Computed values

Calculations on Li3Mn2GeP (P4mm) with r²SCAN yield a formation enthalpy of -0.52 eV/atom.

With r²SCAN, we obtain for KBePO4 (P31c) a formation enthalpy of -2.69 eV/atom.

Calculations on ScMg2Ni7B2 (R-3m) with r²SCAN yield a compression modulus of 152 GPa.

Calculations on 2H-AuAlO2 (P63/mmc) with G0W0 with spin-orbit coupling yield a calculated bandgap of 1.83 eV.

With r²SCAN, we obtain for SnTaSe2 (P6_3/mmc) a formation enthalpy of -0.68 eV/atom.

With r2SCAN+rVV10, we obtain for BiSnO2Br (I4mm) a formation enthalpy of -1.34 eV/atom.

With r²SCAN, we obtain for LaPtP (P6_3/mmc) (no spin) a density of 9.52 g/cm^3, an E_coh of 5.88 eV/atom and an electronic density of states at the Fermi level N(E_F) of 0.295 per eV per atom.

With derived from a Pourbaix diagram (r2SCAN, with tabulated energies of ions and oxides), we obtain for Mn2ScO5(OH) (Cm) (pH: 14) a maximum Pourbaix decomposition energy per Mn atom at pH 14 from 0.6 to 1.5 V of 0.50 eV.

With r2SCAN+D4, we obtain for Au5SeS2 (C2/m) a volume per atom of 23.8 Å3/atom.

Calculations on CsTaCl6 (P6_3mc) with r²SCAN yield a calculated bandgap of 3.24 eV.

Calculations on LiFeScS3 (P6_322) with r2SCAN+rVV10 yield a density of 3.36 g/cm^3, a decomposition energy (negative if stable) of 55 meV per atom and an E_coh of 4.81 eV/atom.

Calculations on ordered Ir2Te0.5S2.5 (P2_12_12) with HSE yield a calculated bandgap of 1.20 eV.

With r²SCAN, we obtain for CoPd (I4_1/amd) a volume per atom of 13.2 Å3/atom.

With r²SCAN, we obtain for GdIr (Cmcm) a formation enthalpy of -0.74 eV/atom.

Measurements on BaO (Fm-3m) find a formation enthalpy of -548 kJ/mol (298.15 K). Calculations on rock-salt BaO with GGA-PBE yield a formation enthalpy of -2.52 eV/atom.

With r2SCAN+U, we obtain for ScCrV2O6 (Ibca) (remark: the magnetic order is undecided) a largest site-resolved magnetic moment of 2.46 Bohr magnetons, a saturation magnetization of 0.33 T and an E(lowest non-FM order) − E(FM) of -2 meV per magnetic atom.

In experiments on MnF3 (C2/c), the formation enthalpy is -1071.1 kJ/mol (298 K). With r2SCAN+U+rVV10, we obtain for MnF3 (C2/c) a formation enthalpy of -2.77 eV/atom.

With GGA-PBE, we obtain for BaUHg6 (P-6m2) a density of 11.87 g/cm^3, a decomposition energy (negative if stable) of 149 meV per atom, an E_coh of 1.26 eV/atom and an electronic density of states at the Fermi level N(E_F) of 1.18 per eV per atom.

With r2SCAN+U+rVV10, we obtain for CuNiBr3Cl (Pc) a calculated E_g (direct) of 0.49 eV.

With GGA-PBE, we obtain for TaCrB3 (Cmcm) (no spin) a rigidity modulus of 211 GPa and an E of 512 GPa.

Calculations on ZrCo4Ge2 (P4_2/mnm) (double counting: fixed, kelvin: 600) with PBEsol+DMFT at 600 K with a fixed double counting yield a proportion of states on the magnetic ions at the poorer edge of the DMFT band gap, defined as 0 if the gap is absent or set by a broad band of 0.0 % and a mean persistent Co moment (DMFT) of 0.4 Bohr magnetons.

With GGA-PBE, we obtain for W3Al (P4/mmm) a density of 15.18 g/cm^3, an E_coh of 7.02 eV/atom and an electronic density of states at the Fermi level N(E_F) of 0.87 per eV per atom.

Calculations on LiCuO2 (R-3m) with HSE06+D3 yield a magnetic moment per atom of 0.00 Bohr magnetons per atom.

Calculations on Cs3Mo3Se4 (P63/m) with r²SCAN yield a density of 4.37 g/cm^3, a decomposition energy (negative if stable) of 46 meV per atom, an E_coh of 3.86 eV/atom and an electronic density of states at the Fermi level N(E_F) of 0.04 per eV per atom.